Rh3Pt4 in Immm, pressurized to 4 GPa | DFT (PBEsol) | electronic density of states near the Fermi level (within about 0.2 eV) 1.710 states/eV per atom
Cr2Hf2C3 in R3m | r2SCAN meta-GGA (remark: doubtful: the average over energy may be far from the value at the Fermi level itself, and can even change the other way) | electronic density of states near the Fermi level (within about 0.2 eV) 0.245 states/eV per atom
nickel monosilicide in C2/m | HSE06 hybrid DFT | electronic density of states near the Fermi level (within about 0.2 eV) 0.214 states/eV per atom
ZrAu4 in I4/m, (001) in-plane biaxial strain of +2% | DFT (PBEsol) | electronic density of states near the Fermi level (within about 0.2 eV) 0.345 states/eV per atom | energy relative to the unstrained structure 4.048 meV/atom | ⟨σ∥⟩ (tension positive) 1.726 GPa
CaYPd4Si2P2 in P4mm, +3% [110] uniaxial strain | r2SCAN meta-GGA | electronic density of states near the Fermi level (within about 0.2 eV) 0.394 states/eV per atom | energy relative to the unstrained structure 4.349 meV/atom | applied uniaxial stress (σ > 0 for tension) 2.626 GPa
ReNb2S3Se3 in P3m1 | DFT-LDA | electronic density of states near the Fermi level (within about 0.2 eV) 0.894 states/eV per atom
TiZnGa in P63/mmc | PBEsol+SOC | electronic density of states near the Fermi level (within about 0.2 eV) 0.482 states/eV per atom
PtPd3Ge4 in Pm, applied [100]–[010] shear of +1.12% | r2SCAN meta-GGA | electronic density of states near the Fermi level (within about 0.2 eV) 0.252 states/eV per atom | energy relative to the unstrained structure 0.466 meV/atom | shear stress σs 0.830 GPa
ZnSbP in R3m, lattice parameters set to HgSbP values | DFT (PBEsol) | electronic density of states near the Fermi level (within about 0.2 eV) 0.383 states/eV per atom | mean Fermi velocity ⟨vF⟩ 6.868 10⁵ m/s | C11 46.96 GPa | C12 4.30 GPa | C13 -17.36 GPa | C33 -39.18 GPa
shandite-type Rh3Pb2S2 | rVV10+SOC | electronic density of states near the Fermi level (within about 0.2 eV) 0.556 states/eV per atom
La4Ag5Au in Amm2 | r2SCAN meta-GGA | electronic density of states near the Fermi level (within about 0.2 eV) 0.818 states/eV per atom | GH 14.57 GPa | Young's modulus E in the Hill approximation 40.08 GPa | Poisson's ratio νH in the Hill approximation 0.375 | polycrystalline P-wave velocity 2.987 km s⁻¹ | polycrystalline shear wave velocity 1.335 km s⁻¹
ordered Sn0.6Si0.1Ge0.3 in Imm2 | HSE06 hybrid DFT | electronic density of states near the Fermi level (within about 0.2 eV) 0.035 states/eV per atom
MoReS4 in P-6m2, at 1.5 GPa | r²SCAN+rVV10 | electronic density of states near the Fermi level (within about 0.2 eV) 0.424 states/eV per atom | spin polarization near the Fermi level 52.00 % | maximum spin magnetic moment on a single atom 0.723 μB
Pu2Rh2In in P4/mbm, +2.4% [100] uniaxial strain | r2SCAN meta-GGA | electronic density of states near the Fermi level (within about 0.2 eV) 1.310 states/eV per atom | spin polarization near the Fermi level 69.27 % | maximum spin magnetic moment on a single atom 4.948 μB
Ag2In5 in C2/m | DFT-LDA | electronic density of states near the Fermi level (within about 0.2 eV) 0.409 states/eV per atom
Fe4PtNi in P6/mmm, (0001) in-plane biaxial strain of -1% | DFT-LDA | electronic density of states near the Fermi level (within about 0.2 eV) 1.315 states/eV per atom | spin polarization near the Fermi level 32.08 % | maximum spin magnetic moment on a single atom 1.713 μB
CrTi3P4 in P2/m | HSE06 hybrid DFT (remark: not the ground state) | electronic density of states near the Fermi level (within about 0.2 eV) 0.383 states/eV per atom | spin polarization near the Fermi level 0.51 % | maximum spin magnetic moment on a single atom 2.897 μB
MnFe3Al2 in Cmmm, pressurized to 8 GPa | DFT (PBEsol) | electronic density of states near the Fermi level (within about 0.2 eV) 1.005 states/eV per atom | spin polarization near the Fermi level 40.25 % | maximum spin magnetic moment on a single atom 1.520 μB
ordered Ba0.5Sr0.5HgSb in P-3m1, pressurized to 2 GPa | SOGGA | electronic density of states near the Fermi level (within about 0.2 eV) 0.336 states/eV per atom
TiMoReS6 in P3m1, on the lattice of TiMoReSe6 | r²SCAN+rVV10 (remark: doubtful) | electronic density of states near the Fermi level (within about 0.2 eV) 0.384 states/eV per atom | spin polarization near the Fermi level 23.34 % | maximum spin magnetic moment on a single atom 0.318 μB
Y2IrZn in P4/mmm | r²SCAN+rVV10 | electronic density of states near the Fermi level (within about 0.2 eV) 0.592 states/eV per atom
Ti3Mo in I4/mmm | DFT (PBEsol) (remark: doubtful: the average over energy may be far from the value at the Fermi level itself, and can even change the other way) | electronic density of states near the Fermi level (within about 0.2 eV) 1.431 states/eV per atom
TiB in Pnma, +4.5% uniaxial strain along [100] | BEEF-vdW | electronic density of states near the Fermi level (within about 0.2 eV) 0.520 states/eV per atom | energy relative to the unstrained structure 23.88 meV/atom | applied uniaxial stress (σ > 0 for tension) 15.85 GPa
NbIr3 in P63/mmc | rVV10 | electronic density of states near the Fermi level (within about 0.2 eV) 0.421 states/eV per atom
ordered Ba0.5Sr0.5MgIn3 in C222, (001)-plane biaxial strain: -4.5%, cell clamped out of plane | HSE06 hybrid DFT | electronic density of states near the Fermi level (within about 0.2 eV) 0.250 states/eV per atom | energy relative to the unstrained structure 42.09 meV/atom | ⟨σ∥⟩ (tension positive) -5.832 GPa
tetragonal BaCoS2 in P4/nmm | r2SCAN meta-GGA | electronic density of states near the Fermi level (within about 0.2 eV) 0.475 states/eV per atom | spin polarization near the Fermi level -52.28 % | maximum spin magnetic moment on a single atom 1.929 μB; vs lab value: ordered moment 3 μB (for Co, roughly, by neutron diffraction, on a powder)
ordered InP0.5As0.5 in P4/mmm | r²SCAN+D3(BJ) | electronic density of states near the Fermi level (within about 0.2 eV) 0.504 states/eV per atom | mean Fermi velocity ⟨vF⟩ 6.528 10⁵ m/s
Ti3SiC in Pm-3m | DFT (PBEsol) | electronic density of states near the Fermi level (within about 0.2 eV) 0.937 states/eV per atom
holmium digallide in Fd-3m | DFT (PBEsol) | electronic density of states near the Fermi level (within about 0.2 eV) 5.334 states/eV per atom | spin polarization near the Fermi level -89.88 % | maximum spin magnetic moment on a single atom 3.506 μB; vs lab value: HoGa2 (P6/mmm): ordered moment 9.5 μB (for Ho, 4.2 K)
V2Ru3Ir3 in R-3m, applied [0001]–[11-20] shear of +1.8% | HSE12s (remark: doubtful: the k-mesh, or the interpolation on it, may be too coarse) | electronic density of states near the Fermi level (within about 0.2 eV) 0.664 states/eV per atom
RhAgCu2 in Pmm2 | HSE06 hybrid DFT | electronic density of states near the Fermi level (within about 0.2 eV) 0.405 states/eV per atom
YAgCuSn in F-43m | optPBE-vdW | electronic density of states near the Fermi level (within about 0.2 eV) 0.352 states/eV per atom